SrNiZn$_2$ [R3m, rhombohedral], on the lattice of SrNiCu2 by r2SCAN -> mean density of states in a window of roughly ±0.2 eV centred on E$_F$ 0.501 states/eV per atom, mean magnitude of the group velocity on the Fermi surface 5.769 10⁵ m/s
Ir$_2$Si [I4/mmm, tetragonal], on the lattice of Pt2Si by LDA -> mean density of states in a window of roughly ±0.2 eV centred on E$_F$ 0.855 states/eV per atom, mean magnitude of the group velocity on the Fermi surface 6.342 10⁵ m/s
GeSnS$_3$Te [P3m1, trigonal], -0.5% biaxial strain in the (0001) plane by rVV10 -> mean density of states in a window of roughly ±0.2 eV centred on E$_F$ 0.498 states/eV per atom, strain energy 0.323 meV per atom, avg. in-plane stress (+ = tension) -0.261 GPa
L21 MnPd$_2$In by rMS-RPBEl -> mean density of states in a window of roughly ±0.2 eV centred on E$_F$ 0.435 states/eV per atom, mean magnitude of the group velocity on the Fermi surface 8.025 10⁵ m/s, spin polarisation near the Fermi level -17.57 %, highest spin magnetic moment among all atomic sites 4.146 μ_B; vs experiment: ordered moment 4.3 μB (powder, for Mn, neutron diffraction)
Co$_2$Zn$_2$Ge [P$\bar{3}$m1, trigonal] by r2SCAN -> mean density of states in a window of roughly ±0.2 eV centred on E$_F$ 0.570 states/eV per atom, direction-averaged ω$_p$ 4.418 eV, basal-plane Drude plasma energy ħω_p 5.018 eV, Drude plasma frequency for light polarized along c 2.862 eV, orientation-averaged ρλ product 12.89 10⁻¹⁶ Ω m², in-plane ρλ product 10.18 10⁻¹⁶ Ω m²
PtNi$_4$ [I4/m, tetragonal], -1.5% uniaxial strain along [110] by PBEsol -> mean density of states in a window of roughly ±0.2 eV centred on E$_F$ 1.478 states/eV per atom, spin polarisation near the Fermi level -72.75 %, highest spin magnetic moment among all atomic sites 0.670 μ_B, strain energy 1.802 meV per atom, longitudinal stress in uniaxial tension (+) or compression (−) -3.434 GPa
CuSbTe [Pmn21], on the lattice of NiSbTe by r2SCAN+SOC -> mean density of states in a window of roughly ±0.2 eV centred on E$_F$ 0.380 states/eV per atom
Ca$_4$Ru [Pm$\bar{3}$m, cubic] by LDA -> mean density of states in a window of roughly ±0.2 eV centred on E$_F$ 0.987 states/eV per atom, polycrystalline shear modulus in the Voigt-Reuss-Hill approximation 17.74 GPa, VRH-averaged elastic modulus E 45.77 GPa, elastic modulus C$_{11}$ 72.64 GPa, elastic modulus C$_{12}$ 18.14 GPa, elastic modulus C$_{44}$ 13.22 GPa